{"formula": "PdFe", "sg": "Pm-3m", "xc": "SevenNet-l3i5 (machine-learned potential)", "remark": "not the ground state; without LO-TO splitting", "top optical phonon [cm⁻¹]": 198}
{"formula": "VMo₃N₄", "sg": "#164", "case": "-1% biaxial strain in the (0001) plane", "xc": "GGA-PBEsol", "volume [Å³ per atom]": 9}
{"formula": "MnP-type NiSi", "case": "-0.5% biaxial strain in the (001) plane", "xc": "r²SCAN", "volume [Å³ per atom]": 12, "measured": "unstrained NiSi (Pnma): volume = 12.09 Å³/atom (diffraction)"}
{"formula": "Sr₅Cr₂BiO₁₀", "sg": "#139", "xc": "PBE+U", "volume [Å³ per atom]": 15}
{"formula": "hexagonal MnFeP", "xc": "GGA-PBEsol", "volume [Å³ per atom]": 11}
{"formula": "B2 NiAl", "sg": "Pm-3m", "xc": "GGA-PBEsol", "elastic constant C44 [GPa]": 129.2, "Poisson's ratio (Hill average)": 0.305, "longitudinal speed of sound in a polycrystal [km/s]": 6.772, "transverse speed of sound in a polycrystal [km/s]": 3.585, "elastic Debye temperature [K]": 525.3, "measured": "C44 = 112.1 GPa (B2), Poisson's ratio = 0.31 (single crystal, aggregate average of measured single-crystal constants)"}
{"formula": "orthorhombic NaTaO₃", "sg": "#62", "case": "-2% uniaxial strain along [001]", "xc": "GGA-PBE", "energy relative to the unstrained cell [meV/atom]": 3.331, "uniaxial stress, positive in tension [GPa]": -4.156}
{"formula": "GaAlO3", "sg": "R-3c", "xc": "r²SCAN", "mean electron mass [electron masses]": 0.34}
{"formula": "MnCoS", "sg": "#216", "xc": "GGA-PBE", "volume [Å³ per atom]": 13}
{"formula": "ZrTi₃Si₂Ge₂", "sg": "#6", "case": "-1.6% biaxial strain in the (010) plane", "xc": "LDA", "density of states within about 0.2 eV of the Fermi level [states/eV per atom]": 0.419}
{"formula": "AgIr₃Ni₂", "sg": "#156", "case": "on the lattice of RuIr3Ni2", "xc": "r²SCAN", "density of states within about 0.2 eV of the Fermi level [states/eV per atom]": 0.847, "spin polarisation near the Fermi level [%]": -10.77, "largest spin moment on one atom [μB]": 0.917}
{"formula": "VSnAs₂Cl₂", "sg": "#10", "case": "at 0.5 GPa", "xc": "rVV10", "net moment [μB per atom]": 0.1}
{"formula": "WVS₂Se₂", "sg": "#156", "case": "+3% biaxial strain in the (0001) plane", "xc": "PBE+D3(BJ)", "volume [Å³ per atom]": 19}
{"formula": "2H-AgGaO₂", "sg": "#194", "xc": "GGA-PBEsol", "density [g/cm³]": 7.293, "mean distance to the nearest neighbour [Å]": 2.018, "lattice constant a [Å]": 2.988, "lattice constant c [Å]": 12.34, "shortest distance from Ag to another atom [Å]": 2.078}
{"formula": "LaOBiS₂", "sg": "#129", "case": "+0.75% uniaxial strain along [110]", "xc": "PBE+D3(BJ)", "energy relative to the unstrained cell [meV/atom]": 0.566, "uniaxial stress, positive in tension [GPa]": 1.072}
{"formula": "cubic HfO₂", "xc": "SevenNet-l3i5 (machine-learned potential)", "energy of formation [eV per atom]": -3.5, "measured": "HfO2 (phase not stated): formation enthalpy = -271 kcal/mol (298 K)"}
{"formula": "Co2Ni2AlSi7", "sg": "Fmm2", "xc": "GGA-PBEsol", "remark": "doubtful: it includes the strain energy of another functional's geometry", "energy of formation [eV per atom]": -0.6}
{"formula": "Ni2AlO4", "sg": "Fd-3m", "xc": "GGA-PBEsol", "density [g/cm³]": 5.266, "mean distance to the nearest neighbour [Å]": 1.857, "lattice constant a [Å]": 8.070, "mean distance from the Ni site to its 6 nearest neighbours [Å]": 1.984}
{"formula": "Mo3O", "sg": "P-31c", "case": "at 1.5 GPa", "xc": "GGA-PBE", "density of states within about 0.4 eV of the Fermi level [states/eV per atom]": 0.794}
{"formula": "HfSnS₄", "sg": "#65", "case": "-0.75% uniaxial strain along [100]", "xc": "rev-vdW-DF2", "density of states within about 0.2 eV of the Fermi level [states/eV per atom]": 0.075}
{"formula": "wurtzite SiC", "xc": "HSE06@PBE", "calculated smallest direct gap [eV]": 5.081, "measured": "SiC (cubic, F-43m): smallest direct gap = 6.0 eV (300 K)"}
{"formula": "ZrVSe2Te2", "case": "sheet", "xc": "GGA-PBEsol", "lattice constant a [Å]": 3.631, "lattice constant b [Å]": 6.231, "mean distance to the nearest neighbour [Å]": 2.605, "height between the outermost atoms [Å]": 3.450, "shortest distance from Te to its first shell of neighbours [Å]": 2.738, "longest distance from Te to its first shell of neighbours [Å]": 2.893}
{"formula": "B2 YAu", "sg": "Pm-3m", "xc": "GGA-PBE", "elastic constant C44 [GPa]": 33.52, "Poisson's ratio (Hill average)": 0.330, "longitudinal speed of sound in a polycrystal [km/s]": 3.565, "transverse speed of sound in a polycrystal [km/s]": 1.794, "elastic Debye temperature [K]": 209.3}
{"formula": "Ge₄SSeTe₂", "case": "2D sheet, +3% biaxial strain in its plane", "xc": "rev-vdW-DF2", "calculated smallest direct gap [eV]": 0.810}